DFT results

In4AsP3 [#221], uniaxial [110] strain of -2%
functional: GFN1-xTB (tight binding)
energy relative to the unstrained cell: 1.406 meV/atom
uniaxial stress, positive in tension: -1.264 GPa

Ga2Ru [#70], under 3 GPa
functional: DFT (PBEsol)
lowest optical phonon at the zone centre (negative if imaginary): 81.17 cm⁻¹

Cs2SrCaI2Br4 [I4/mmm]
functional: DFT (r2SCAN)
remark: without LO-TO splitting
highest zone-center phonon frequency: 208 cm⁻¹

SnHf3CGe3 [P3m1]
functional: DFT (PBEsol)
remark: doubtful: it relaxed to a cell whose proportions differ from the given one's by over 8%
density of states within about 0.2 eV of the Fermi level: 0.401 states/eV per atom

BiCdInCl6 [#149]
functional: PET-OMAD-S (machine-learned potential)
formation energy: -1.01 eV per atom

ZnIrMg [#38]
functional: r2SCAN+SOC
volume: 14.6 Å³ per atom

Ta5Mo [Cmmm]
functional: r2SCAN+SOC
volume: 17.6 Å³ per atom

BaMg2SbBi [#156]
functional: DD-RSH-CAM
calculated band gap: 1.31 eV

RuZrLiAs [#216]
functional: PBEsol+DMFT
largest lasting moment of a d shell in the paramagnet: 0.041 μB
largest instantaneous moment of a d shell: 1.446 μB

RbCeS2 [R-3m], +2.4% uniaxial strain along [1-100]
functional: DFT (r2SCAN)
volume: 30.5 Å³ per atom
experiment: unstrained RbCeS2 (R-3m): volume = 29.77 Å³/atom (293 K, diffraction)

InAlCl6 [C2]
functional: rVV10
calculated smallest direct gap: 3.381 eV

Mo [Im-3m], -0.8% biaxial strain in the (110) plane
functional: DFT (r2SCAN)
calculated band gap: 0.00 eV
experiment: unstrained Mo (Im-3m): band gap = 0 eV (a metal, no gap)

AgCNS [#58], under biaxial strain of -1.5% in the (001) plane
functional: DFT (r2SCAN)
remark: without LO-TO splitting
highest zone-center phonon frequency: 2178 cm⁻¹
experiment: unstrained AgCNS (C2/c): highest zone-centre phonon = 2150 cm⁻¹ (powder, Raman)

Li2O (lithia) [#225], under biaxial strain of -4.5% in the (110) plane
functional: DFT (PBEsol)
calculated smallest direct gap: 5.730 eV

La2PdCu [P4/mmm]
functional: DFT (r2SCAN)
lowest optical phonon at the zone centre (negative if imaginary): 47.47 cm⁻¹

In2PbBaN2 [#74]
functional: SCAN+rVV10
calculated band gap: 0.00 eV

RhFe2V [#139]
functional: DFT (PBEsol)
remark: doubtful; without LO-TO splitting
highest zone-center phonon frequency: 275 cm⁻¹

Be4SeS3 [#38]
functional: TM
formation energy: -0.95 eV per atom

CuAgGe4P6 [Cm]
functional: HSEsol
energy of mixing from CuGe2P3 and AgGe2P3 in the Imm2 structure: 7.709 meV/atom

AlRh7 [#225]
functional: DFT (PBEsol)
remark: without LO-TO splitting
highest zone-center phonon frequency: 286 cm⁻¹

CuPd2Fe [#123], uniaxial [001] strain of +0.75%
functional: PBEsol+SOC
net magnetic moment: 0.88 μB per atom

PdPtFeTa [#119], under biaxial strain of -2% in the (001) plane
functional: DFT (PBEsol)
net magnetic moment: 0.48 μB per atom

Mo2Nb3 [#69]
functional: DFT (r2SCAN)
density of states within about 0.4 eV of the Fermi level: 0.834 states/eV per atom

GaIn2P2As [#119], +3% (001) biaxial strain, out-of-plane dimension fixed
functional: PET-MAD-S 1.6+D3(BJ) (machine-learned potential)
energy relative to the unstrained cell: 18.97 meV/atom
mean in-plane stress, positive in tension: 3.913 GPa

GeSi5C6 [#156]
functional: GFN1-xTB (tight binding)
volume: 11.4 Å³ per atom

Zn5S2SeTe2 [R3m], +0.5% uniaxial strain along [1-100]
functional: DFT (PBEsol)
lowest optical phonon at the zone centre (negative if imaginary): 32.86 cm⁻¹

scheelite-type calcium molybdate [#88], uniaxial [110] strain of +1.5%
functional: PET-OMAD-S (machine-learned potential)
volume: 12.8 Å³ per atom
experiment: unstrained CaMoO4 (I41/a): volume = 12.98 Å³/atom (diffraction)

GaFeMn2 [#216], under biaxial strain of -1% in the (001) plane
functional: PET-OMat-S (machine-learned potential)
energy relative to the unstrained cell: 1.130 meV/atom
mean in-plane stress, positive in tension: -1.583 GPa

Cs3RbS2 [P-4m2], at 1.5 GPa
functional: DFT (PBEsol)
remark: without LO-TO splitting
highest zone-center phonon frequency: 195 cm⁻¹

MgNa2SiTe4 [#121], at the lattice parameters of Na2MgSiSe4
functional: hybrid DFT (HSE06)
remark: without LO-TO splitting
highest zone-center phonon frequency: 384 cm⁻¹

InCdAsS [#160]
functional: r2SCAN-L
formation energy: -0.55 eV per atom

Pb5Sn3O12 [#1], under biaxial strain of +1% in the (001) plane
functional: hybrid DFT (HSE06)
calculated band gap: 1.63 eV